First-principles data

crystal & symmetry & system & experiment & method & remark & result \\
\hline
HfSn3S8 & R-3m, #166 & - & - & PBEsol & - & direction-averaged hole mass mh (harmonic mean) 0.864 m0 \\
Li2Mn3VO8 & C2/m, #12 & - & - & vdW-DF & - & average volume per atom 11 Å3/atom \\
LiAg3Al4O8 & C2, #5 & - & - & r2SCAN & doubtful: it includes the strain energy of another functional's geometry & E_f -2.3 eV atom⁻¹ \\
B20 CoSi & P213 & +0.5% biaxial strain in the (111) plane & unstrained CoSi (B20, P213): density 6.5 g/cm³; unstrained CoSi (cubic chiral CoSi (B20), P213): a = 4.438 Å & PBE & - & a-axis lattice constant 4.439 Å; crystal density 6.610 g cm⁻³; mean nearest-neighbour distance 2.320 Å; distance from silicon to the closest atom in its first coordination shell 2.309 Å; maximum first-shell Si–neighbour separation r_max 2.757 Å; ε⊥ (normal to the (111) plane) -0.356 % \\
technetium mononitride (TcN) & P63/mmc, #194 & - & - & CHGNet 0.3.0 (machine-learned potential) & - & average volume per atom 10 Å3/atom \\
Hf4CoIr3Sb4 & P-43m, #215 & -1.5% uniaxial strain along [111] & - & r2SCAN & - & direction-averaged hole mass mh (harmonic mean) 0.322 m0; strain energy Es 3.134 meV per atom; uniaxial stress σ (positive in tension) -3.300 GPa \\
Ga5PSb4 & P4/mmm & at 3 GPa & - & r2SCAN & doubtful & near-Fermi-level density of states (DOS, window half-width ≈ 0.2 eV) 0.415 states/eV per atom \\
HfTa2 & Fd-3m, #227 & - & - & SCAN & - & near-Fermi-level density of states (DOS, window half-width ≈ 0.2 eV) 2.101 states/eV per atom \\
Pt3S4Se2 & P-3m1 & +3% biaxial strain in the (0001) plane & - & rev-vdW-DF2 & doubtful: it includes the strain energy of another functional's geometry & strain energy Es 34.68 meV per atom \\
low-cristobalite gallium(III) phosphate & - & -0.8% uniaxial strain along [010] & - & PBEsol & - & electron band mass 0.54 m0 \\
H2SeO3 & P1, #1 & at 2 GPa & - & PBEsol+D3(BJ) & - & electron band mass 0.92 m0 \\
PtNi5 & Cmmm, #65 & -1% uniaxial strain along [001] & - & PBE & - & a-axis lattice constant 3.629 Å; b 10.83 Å; lattice parameter c 3.582 Å; crystal density 11.52 g cm⁻³; mean nearest-neighbour distance 2.502 Å; distance from nickel to the closest atom in its first coordination shell 2.478 Å \\
ordered W0.5Mo0.5Te2 & P-6m2, #187 & - & - & HSE06@PBE & - & theoretical minimum direct band gap 1.443 eV \\
ordered Cd0.5Zn0.5Se0.5Te0.5 & Pmm2, #25 & - & - & SevenNet-0 (machine-learned potential) & - & average volume per atom 30 Å3/atom \\
BaFe2PAs & I4mm, #107 & +1.2% uniaxial strain along [110] & - & LAK & - & near-Fermi-level density of states (DOS, window half-width ≈ 0.2 eV) 0.556 states/eV per atom \\
ZnGa2Se4 & Ama2 & +0.5% biaxial strain in the (001) plane & unstrained ZnGa2Se4 (defect chalcopyrite, I-4): density 5.21 g/cm³ (structure uncertain) & PBEsol & - & a-axis lattice constant 7.820 Å; b 7.809 Å; lattice parameter c 10.85 Å; crystal density 5.223 g cm⁻³; mean nearest-neighbour distance 2.407 Å; distance from selenium to the closest atom in its first coordination shell 2.367 Å \\
MgGeZnO3 & P3m1 & on the lattice of MgCdZnO3 & - & PBEsol & - & mean nearest-neighbour distance 2.012 Å; Ge-site bond length averaged over the 4 nearest neighbours 2.201 Å \\
magnesium aluminium oxide (MgAl2O4) & R3m, #160 & -1% biaxial strain in the (0001) plane & unstrained MgAl2O4 (Fd-3m): volume 9.42 Å³/atom (diffraction) & LAK & - & average volume per atom 9 Å3/atom \\
magnesium telluride (MgTe) & Fm-3m, #225 & started as rocksalt & MgTe (wurtzite, P63mc): formation enthalpy -209.3 kJ/mol (298 K) & r2SCAN+D3(BJ)-ATM & - & E_f -1.0 eV atom⁻¹ \\
GeSi9 & R3m & +3% biaxial strain in the (0001) plane, other dimensions held & - & GFN1-xTB (tight binding) & - & electron band mass 0.38 m0 \\
ordered W0.875Mo0.125 & C2/m, #12 & -2.4% biaxial strain in the (001) plane & - & AM05 & - & near-Fermi-level density of states (DOS, window half-width ≈ 0.2 eV) 0.487 states/eV per atom \\
ordered Zn0.5Cd0.5Te & P-4m2, #115 & +3.6% biaxial strain in the (001) plane & - & PBEsol & - & theoretical minimum direct band gap 0.870 eV \\
ordered Ga0.5Al0.5Sb & R3m, #160 & - & - & PET-OMAD-S+D3(BJ) (machine-learned potential) & - & K0 55 GPa \\
ordered GaAs0.5Sb0.5 & Cm, #8 & on the lattice of Al2AsSb & - & PBEsol & - & mean nearest-neighbour distance 2.638 Å; Ga-site bond length averaged over the 6 nearest neighbours 2.806 Å \\
ordered Li3OCl0.5Br0.5 & P4/mmm, #123 & - & - & PBEsol & - & E_f -1.8 eV atom⁻¹ \\
LiFeAs & P4/nmm & +0.5% uniaxial strain along [001] & - & PBEsol & - & theoretical bandgap 0.0 eV \\
ordered Ta0.5Nb0.5C & P4/mmm, #123 & -1% biaxial strain in the (110) plane & - & r2SCAN & - & near-Fermi-level density of states (DOS, window half-width ≈ 0.2 eV) 0.316 states/eV per atom; average Fermi velocity 9.167 10⁵ m/s \\
BaCaLuAsO6 & F-43m & - & - & PBE & - & E_f -2.6 eV atom⁻¹ \\
Ti2Fe4SnC & P4/mmm, #123 & -3.6% biaxial strain in the (100) plane & - & LDA & - & average volume per atom 11 Å3/atom \\
NiAs-type titanium monoarsenide & P63/mmc, #194 & -0.8% biaxial strain in the (0001) plane & - & PBEsol & - & near-Fermi-level density of states (DOS, window half-width ≈ 0.2 eV) 0.809 states/eV per atom; average Fermi velocity 3.035 10⁵ m/s; strain energy Es 1.440 meV per atom; mean in-plane stress (negative in compression) -0.978 GPa \\
ScInGaN3 & Cm, #8 & +1.6% biaxial strain in the (100) plane & - & PET-OMAD-S (machine-learned potential) & - & average volume per atom 14 Å3/atom \\
Na6AsPSe8 & P-4 & +1.5% biaxial strain in the (001) plane, other dimensions held & - & MACE-MPA-0 (machine-learned potential) & doubtful & strain energy Es 1.706 meV per atom; mean in-plane stress (negative in compression) 0.687 GPa \\